When perovskite terbium manganite is calculated with optB86b-vdW, the enthalpy of formation is -2.86 eV atom⁻¹.

When Fe3Al2Si3O12 (Ia-3d) is calculated with PBE+D3 (remark: D3 may have made this false), the Fe spin moment is 3.46 Bohr magnetons.

We ran PBE+D3 on chalcopyrite zinc tin arsenide (I-42d) and found that its longitudinal velocity of sound is 4.30 km s⁻¹, its S-wave velocity VS is 2.39 km s⁻¹ and its Debye temperature θD is 268 K. In experiments on it, the transverse speed of sound is 2.49 km/s and the Debye temperature is 271 K (from data near 4 K, thermal conductivity).

We ran HSE06 hybrid DFT on cubic La2O3 (Ia-3) and found that its lattice parameter a is 11.347 angstrom. When La2O3 (Ia-3) is measured, a = 11.329 Å (cubic, powder, 298 K, minority phase in V-Fe-Ti-Cr-La alloy, 3 at% La, XRD Rietveld refinement).

When EuGa2Se4 (Fddd) is calculated with revPBE+D3, the lattice parameter a is 12.711 angstrom, the b lattice parameter is 21.006 angstrom and the c is 21.135 angstrom. Experimentally, it has a = 12.736, b = 21.336, c = 21.579 Å (diffraction, on the paper's own axes).

When spinel ZnGa2O4 (Fd-3m) is calculated with DFT (PBE), the isotropic shear modulus is 77.7 GPa, the isotropic Young's modulus is 202 GPa, the isotropic Poisson's ratio is 0.301, the C11 is 234 GPa, the C12 is 137 GPa and the C13 is 137 GPa. In experiments on ZnGa2O4 (Fd-3m), the Young's modulus is 227 GPa (polycrystal).

When B2 GdRh is calculated with DFT (PBE), the magnetic moment is 3.51 μ_B/atom. Experimentally, GdRh (phase not stated) has a saturation moment per atom of 3.3 μB (4.2 K).

When tolbachite (copper(II) chloride) is calculated with B3LYP (remark: it relaxed far from the starting structure; in its own antiferromagnetic order), the magnetic moment is 0.00 μ_B/atom.

When sillenite-type Bi12TiO20 is calculated with r2SCAN meta-GGA, the C33 is 127 GPa, the C44 is 23.5 GPa and the C66 is 23.5 GPa. Measurements on it find a C44 of 24 GPa (295 K).

When L21 Ni2MnGa is calculated with BLYP, the enthalpy of formation is -0.20 eV atom⁻¹. In experiments on it, the formation enthalpy is -119.2 kJ/mol (298 K, direct reaction calorimetry).

When YAB (YAB) (R32) is calculated with r²SCANh, the theoretical energy gap is 7.10 eV. As measured, it has an optical gap of 7.5 eV (ultraviolet transmission cutoff).

When Rh2S3 (Pbcn) is calculated with revPBE+D3, the lattice parameter a is 8.401 angstrom, the b lattice parameter is 5.951 angstrom and the c is 6.086 angstrom. In experiments on it, a = 8.462, b = 5.985, c = 6.138 Å (diffraction, on the paper's own axes).

We ran OFR2 on gallium nitride and found that its enthalpy of formation is -0.61 eV atom⁻¹. In experiments on it, the formation enthalpy is -0.817 eV/atom (standard heat of formation extracted from N2 equilibrium pressure curve, equilibrium N2 pressure).

When Ti2SnC MAX phase (P63/mmc) is calculated with HSE06 hybrid DFT, the mean atomic volume is 14.7 Å³/atom.

We ran revPBE+D3 on alpha-manganese molybdate (remark: D3 may have made this false) and found that its enthalpy of formation is -1.82 eV atom⁻¹. As measured, it has a formation enthalpy of -1192 kJ/mol, or -2.059 eV/atom (298 K).

When cobalt(II) bromide (P-3m1) is calculated with vdW-DF-cx, the isotropic shear modulus is 10.4 GPa, the isotropic Young's modulus is 27.1 GPa, the isotropic Poisson's ratio is 0.304, the C11 is 55.7 GPa, the C12 is 30.9 GPa and the C13 is 8.3 GPa.

When Rb3Sb2Br9 (P-3m1) (based on the r²SCAN-rVV10 crystal structure) is calculated with an optimally tuned hybrid with spin-orbit coupling, the theoretical minimum direct energy gap is 3.02 eV. In the lab, it shows an optical gap of 2.48 eV (at an unstated temperature).

We ran OFR2 on TlAgSe2 (P-31m) and found that its magnetic moment is 0.00 μ_B/atom.

When 9R-barium ruthenate (R-3m) is calculated with revPBE+D3, the lattice parameter a is 5.749 angstrom and the c is 21.721 angstrom. In experiments on it, a = 5.747, c = 21.602 Å (9R).

We ran DFT (PBE) on fluorite-type LaH2 (Fm-3m) and found that its magnetic moment is 0.00 μ_B/atom.

We ran r²SCAN+D3 on Ni2In-type MnPtGa and found that its magnetic moment is 1.35 μ_B/atom. Measurements on it find a saturation moment per atom of 1.1 μB (single crystal, 2 K, SQUID-VSM magnetometry).

When chalcopyrite silver gallium telluride is calculated with rev-vdW-DF2, the lattice parameter a is 6.370 angstrom and the c is 12.196 angstrom. As measured, it has a = 6.301, c = 11.96 Å (chalcopyrite, 298 K).

When B27-titanium monoboride is calculated with BLYP, the magnetic moment is 0.00 μ_B/atom.

We ran vdW-DF-cx on C14 Laves phase TiCr2 and found that its compression modulus is 212 GPa. Measurements on TiCr2 (P63/mmc) find a bulk modulus of 159 GPa (C14).